Computed values

| Compound | Space group | Case | Functional | Remark | Result | measured |
|---|---|---|---|---|---|---|
| Ti3Ir2Pt | P4/mmm | ε_biax = -2.4% in the (001) plane | DFT-LDA | - | volume per atom 14.1 Å³/atom | - |
| rocksalt tantalum(II) oxide | - | - | r2SCAN-L | - | volume per atom 11.3 Å³/atom | volume 10.50 Å³/atom (diffraction) |
| HfPdGe2 | P4/mmm | - | r2SCAN meta-GGA | - | crystal density 10.72 g/cm^3; average nearest-neighbor distance 2.820 Å; unit cell dimension a 4.217 Å; c-axis length 3.745 Å; mean distance d_avg of the 12 nearest atoms from the Ge site 2.874 Å | - |
| Cs4Au2HCl | P2/m | - | PET-OMat-S (machine-learned potential) | - | heat of formation -0.73 eV atom⁻¹ | - |
| Rb2LiGaF6 | Fm-3m | - | HSE06+BSE | - | lowest direct exciton binding energy 2.348 eV; excitation energy of the lowest-lying bright excitonic state 6.963 eV; n_BSE(589 nm) 1.530 | - |
| sodium aluminum dioxide | I-42d | - | DFT (PBEsol) | - | static ε_r 6.8 | - |
| CsRbCa2As2 | P4mm | - | WC | - | theoretical direct band gap 1.466 eV | - |
| BaZnAsF | P4/nmm | - | DFT (PBEsol) | - | single-crystal elastic constant C11 115.1 GPa; single-crystal elastic constant C12 25.79 GPa; single-crystal elastic constant C13 38.93 GPa; single-crystal elastic constant C33 74.10 GPa; Poisson's ratio (Hill) 0.323 | - |
| CaGa2Si2 | P-3m1 | - | AM05 | - | volume per atom 20.5 Å³/atom | - |
| RbCu3S2 | C2/m | - | r2SCAN meta-GGA | without LO-TO splitting | ω_max(Γ) 323 1/cm | - |
| InSbSe3 | Cmc2_1 | uniaxial strain ∥ [100]: +3% | r2SCAN+D3(BJ) | - | volume per atom 26.8 Å³/atom | - |
| HfWSe2Te2 | P-6m2 | - | DFT (PBEsol) | doubtful: it includes the strain energy of another functional's geometry | heat of formation -0.53 eV atom⁻¹ | - |
| orthorhombic BaSi2 | Pnma | -1% uniaxial strain along [010] | r2SCAN meta-GGA | without LO-TO splitting | ω_max(Γ) 507 1/cm | BaSi2 (orthorhombic, Pnma): highest zone-centre phonon 486 cm⁻¹ (film, Raman microscopy) |
| Rb2SiH6 | Fm-3m | - | AFQMC | - | cohesive energy 2.528 eV atom⁻¹ | - |
| CrPt5 | P4/mmm | - | PBEsol+DMFT | - | maximum dynamically screened moment of a d shell in the paramagnetic state 2.892 μ_B; highest instantaneous on-site magnetic moment of the d electrons 3.293 μ_B | - |
| Ta2MoAu | Fm-3m | - | WC | - | density of states N(E) averaged over approximately E_F ± 0.2 eV 0.708 states/eV per atom; Fermi-surface average of v_F 4.105 10⁵ m/s | - |
| Co4Hf3V | Im-3m | - | HSE06 hybrid DFT | - | K_0 138 GPa | - |
| AgYZn4 | P6/mmm | - | r2SCAN meta-GGA | - | product of resistivity and electron mean free path along the c direction 11.28 10⁻¹⁶ Ω m² | - |
| chalcopyrite MgSiP2 | I-42d | +3% uniaxial strain along [100], other dimensions held | MS-PBEl | - | ΔE vs. the undeformed cell 7.355 meV atom⁻¹; uniaxial stress σ (positive in tension) 3.717 GPa | - |
| zinc-blende ZnSe | F-43m | +3% uniaxial strain along [001], other dimensions held | r2SCAN meta-GGA | - | ΔE vs. the undeformed cell 5.620 meV atom⁻¹; uniaxial stress σ (positive in tension) 2.611 GPa | - |
| NbW3S2Se6 | P3m1 | - | rVV10 | - | K_0 52 GPa | - |
| HfTiIr4Zn2 | P4/mmm | - | PET-OMat-S (machine-learned potential) | - | K_0 211 GPa | - |
| W2IrNi | Pmmm | - | DFT (PBEsol) | - | heat of formation -0.12 eV atom⁻¹ | - |
| TaAgAl2 | P4/mmm | - | r2SCAN meta-GGA | - | volume per atom 16.4 Å³/atom | - |
| FrPtF6 | R-3m | +2% biaxial strain in the (0001) plane | r2SCAN-L | - | density of states N(E) averaged over approximately E_F ± 0.2 eV 1.631 states/eV per atom; ΔE vs. the undeformed cell 0.059 meV atom⁻¹; average of the two in-plane principal stresses (tension taken as positive) 0.417 GPa | - |
| SmNi2P2 | Fmmm | +1% biaxial strain in the (001) plane | HSE06 hybrid DFT | - | density of states N(E) averaged over approximately E_F ± 0.4 eV 0.314 states/eV per atom; largest on-site spin moment 5.147 μ_B | - |
| YCdNS | R-3m | - | rVV10 | - | lowest zone-center optical phonon frequency (negative if imaginary) 43.12 1/cm | - |
| FePdPt2 | P4/mmm | - | LAK | - | net magnetic moment μ 1.20 Bohr magnetons per atom | - |
| ScCdAu4 | F-43m | - | MACE-MPA-0 (machine-learned potential) | - | longitudinal sound velocity v_l (polycrystalline) 3.118 km s⁻¹; polycrystalline shear wave velocity 1.287 km s⁻¹; Θ_D (elastic) 160.5 K | - |
| InAs | P4/nmm | - | vdW-DF-cx | - | volume per atom 23.5 Å³/atom | InAs (F-43m): volume 27.79 Å³/atom (diffraction) |
| BeZn3S4 | Amm2 | - | r2SCAN meta-GGA | - | crystal density 3.794 g/cm^3; average nearest-neighbor distance 2.225 Å; unit cell dimension a 3.718 Å; b-axis lattice constant 7.440 Å; c-axis length 10.55 Å; mean distance d_avg of the 4 nearest atoms from the Be site 2.178 Å | - |
| HfVN2 | Pmmn | same cell size and shape as HfTiN2 | r2SCAN+SOC | - | density of states N(E) averaged over approximately E_F ± 0.2 eV 0.554 states/eV per atom | - |